DFT results

Calculations on CuYCaCl₆ (space group P312) with r2SCAN+rVV10 yield a total magnetic moment per atom of 0.00 μB/atom.
With r²SCAN, we obtain for PdAsP (space group Cc) a total magnetic moment per atom of 0.00 μB/atom.
With r2SCAN+rVV10, we obtain for Li₅KO₃ (space group P2₁/m) a total magnetic moment per atom of 0.00 μB/atom.
Calculations on LaRuGe (space group P4/nmm) with GGA-PBEsol yield a total magnetic moment per atom of 0.00 μB/atom.
With HSE06+D3, we obtain for defect chalcopyrite zinc thiogallate (space group I4̄) a total magnetic moment per atom of 0.00 μB/atom.
Calculations on potassium hexachlorohafnate (K₂HfCl₆) (space group P2₁/c) with r2SCAN+rVV10 yield a total magnetic moment per atom of 0.00 μB/atom.
Calculations on Pd₂AcP₂ (space group I4/mmm) with r²SCAN yield a total magnetic moment per atom of 0.00 μB/atom.
With GGA-PBE, we obtain for Sn₄CoCs (space group I4/mcm) a total magnetic moment per atom of 0.00 μB/atom.
Calculations on YNaTe₂ (space group R3̄m) with r²SCAN yield a total magnetic moment per atom of 0.00 μB/atom.
Calculations on CoU₂Sb₄ (space group P4̄m2) with r²SCAN yield a total magnetic moment per atom of 0.00 μB/atom. In the lab, UCo0.5Sb2 (alloy, P4/nmm) shows a saturation moment per atom of 0.3171 μB (1.9 K, spontaneous magnetization along the easy axis).
With r²SCAN, we obtain for Ag3RhCl6 (space group P-31c) a total magnetic moment per atom of 0.00 μB/atom.
With r²SCAN, we obtain for TaSiAs (space group P4/nmm) a total magnetic moment per atom of 0.00 μB/atom.